As measured, LaPt5 (P6/mmm) has a volume of 18.42 Å³/atom (diffraction). With GGA-PBEsol, we obtain for LaPt₅ (#191) a volume of 18.3 Å³ per atom.
Calculations on K₄CoGe₂O₇ (#2) with PBE+U yield a lattice constant a of 6.274 Å, a lattice constant b of 7.029 Å and a lattice constant c of 7.167 Å.